Computed values

At the MACE-MPA-0 (machine-learned potential) level, indium gallium phosphide (InGa6P7) (space group R3m) (-2% biaxial strain in the (0001) plane) shows a volume per atom of 21.1 Å^3/atom.
According to DFT-PBEsol, Al5P2AsN2 (space group I-4m2) has a computed minimum direct energy gap of 1.671 eV.
At the DFT-PBEsol level, Ca3MgCu2 (space group P4/mmm) (+1% biaxial strain in the (100) plane, other dimensions held) shows a lowest zone-center optical phonon frequency (negative if imaginary) of 68.81 cm⁻¹.
According to EAM (force field), intermetallic MoPd8 (space group I4/mmm) has a polycrystalline shear modulus in the Voigt-Reuss-Hill approximation of 39.52 GPa, a VRH Young's modulus of 110.1 GPa, a C11 of 247.3 GPa, a C12 of 113.9 GPa, a C13 of 155.8 GPa and a C33 of 195.7 GPa.
At the mBEEF level, yttrium scandium aluminum nitride (YScAl2N4) (space group C2/m) shows a computed minimum direct energy gap of 2.278 eV.
According to HSEsol, LiCu2VS3Se (space group Cm) (remark: doubtful) has a me* of 1.80 mₑ.
At the PET-OMAD-S (machine-learned potential) level, scandium zirconium nitride (Sc2Zr3N4) (space group P-3m1) (remark: without LO-TO splitting) shows a highest optical phonon frequency at Γ of 562 cm⁻¹.
According to DFT-PBEsol, intermetallic ScYPt2 (space group P4/mmm) has an intrinsic resistivity at 300 K of 16.3 uOhm cm.
At the RPA@r2SCAN level, vanadium gallium carbide (V2GaC) (space group R3m) shows an E_f of -0.53 eV per atom.
At the PET-OMAD-S (machine-learned potential) level, scandium gallium nitride (Sc6GaN7) (space group I4/mmm) shows a volume per atom of 10.9 Å^3/atom.
At the r2SCAN+rVV10 level, intermetallic Au2Cu (space group C2/m) shows a computed bandgap energy of 0.00 eV.
According to DFT-r2SCAN, BaY2Ag3 (space group P4/mmm) has a mean density of states in a window of roughly ±0.2 eV centred on EF of 0.666 states/eV per atom, a direction-averaged Drude plasma frequency of 4.285 eV, an intraband plasma energy for polarisation parallel to the basal plane of 4.934 eV, a Drude plasma frequency for light polarized along c of 2.531 eV, a direction-averaged resistivity scaling figure of merit (ρ0λ) of 14.81 10⁻¹⁶ Ω m² and a basal-plane ρλ of 11.53 10⁻¹⁶ Ω m².
According to DD-RSH-CAM, cesium potassium aluminum hydride (Cs2KAlH6) (space group Fm-3m) has a computed minimum direct energy gap of 5.468 eV.
According to BLYP, zinc-blende BP (space group F-43m) (+1% uniaxial strain along [110]) has a computed minimum direct energy gap of 3.373 eV. Measurements on BP (F-43m) find a smallest direct gap of 4.25 eV (film, photo- and electroreflectance).
At the PET-OMAD-S (machine-learned potential) level, ordered Mg0.75Zn0.25O (space group P4/nmm) (-0.75% biaxial strain in the (001) plane) shows an average κL at room temperature of 16.31 W m⁻¹ K⁻¹, a κph(300 K) perpendicular to the c axis of 17.86 W m⁻¹ K⁻¹, a lattice thermal conductivity κL along c at room temperature of 13.20 W m⁻¹ K⁻¹ and an average κL at room temperature (isotopically pure) of 16.97 W m⁻¹ K⁻¹.
According to SevenNet-0 (machine-learned potential), zirconium titanium niobium nitride (Zr2TiNbN4) (space group I4/mmm) has an E_f of -1.51 eV per atom.
According to DFT-PBEsol, La2PtCuGe2 (space group P-6m2) has a mean density of states in a window of roughly ±0.2 eV centred on EF of 0.667 states/eV per atom, a polycrystalline shear modulus in the Voigt-Reuss-Hill approximation of 36.57 GPa, a VRH Young's modulus of 96.97 GPa, a C11 of 165.4 GPa, a C12 of 94.41 GPa and a C13 of 63.82 GPa.
At the DFT-PBEsol level, rubidium indium bismuth iodide (Rb2InBiI6) (space group R-3) shows a lowest zone-center optical phonon frequency (negative if imaginary) of 22.61 cm⁻¹.
According to DFT-PBEsol, manganese mercury telluride (Mn3HgTe4) (space group P1) (-1.5% uniaxial strain along [010]) has a frequency of the highest optical mode at Γ in the computed cell of 206.8 cm⁻¹, a maximum local spin moment of 4.179 Bohr magnetons, an E_strain of 0.939 meV per atom and a uniaxial stress (tension positive) of -0.644 GPa.
According to DFT-r2SCAN, lithium lanthanum gallium oxide (Li2LaGaO4) (space group I-42m) (remark: without LO-TO splitting) has a highest optical phonon frequency at Γ of 628 cm⁻¹.
At the MACE-MPA-0 (machine-learned potential) level, InB3Sb2As2 (space group Amm2) (-4.5% biaxial strain in the (001) plane) shows an E_strain of 22.74 meV per atom and an avg. in-plane stress (+ = tension) of -4.316 GPa.
According to DFT (LDA), zirconium niobium antimonide (ZrNbSb) (space group I4/mmm) (remark: doubtful: it includes the strain energy of another functional's geometry) has an E_f of -0.57 eV per atom.
According to HSE12, scandium lanthanum silicide (ScLaSi2) (space group Amm2) (remark: without LO-TO splitting) has a highest optical phonon frequency at Γ of 358 cm⁻¹.
At the DFT-PBEsol level, LaAu2Sn2 (space group I4/mmm) (on the lattice of LaAu2Ge2) shows a computed bandgap energy of 0.00 eV.
According to DFT-PBEsol, cesium potassium gold bromide (Cs2KAu3Br6) (space group C2/m) has an E_f of -0.99 eV per atom.
According to DFT-r2SCAN, indium sulfide (InS) (space group Pnnm) has a volume per atom of 24.9 Å^3/atom. In the lab, it shows a volume of 23.29 Å³/atom (diffraction).
According to DFT-PBEsol, kesterite Ag2ZnSiS4 (+0.8% uniaxial strain along [110]) has a lowest zone-center optical phonon frequency (negative if imaginary) of 31.37 cm⁻¹.
According to DFT-PBEsol, intermetallic HfTaMoRu (space group P4mm) (remark: without LO-TO splitting) has a highest optical phonon frequency at Γ of 232 cm⁻¹.
At the DFT-r2SCAN level, CuSiSbS (space group R3m) shows a computed minimum direct energy gap of 1.167 eV.
According to DFT-r2SCAN, TlO3Cl (space group R3m) has a lattice constant a of 6.049 Å, a crystallographic density Dx of 5.585 g/cm³ and a mean NN distance of 1.795 Å. As measured, it has a = 6.061, c = 8.149 Å (KBrO3 type) and a density of 5.5 g/cm³ (trigonal).
At the DFT-HSE06 level, MgCd2ZnS3O (space group Pm) shows an E_f of -1.11 eV per atom.
At the DFT-r2SCAN level, Ba3As2P4N8O6 (space group P-1) (+2.4% uniaxial strain along [001]) shows a lattice constant a of 6.375 Å, a unit-cell parameter b of 7.491 Å, a cell length c of 7.709 Å, a crystallographic density Dx of 4.644 g/cm³, a mean NN distance of 1.756 Å and a shortest Ba–neighbor distance in the first coordination shell of 2.748 Å.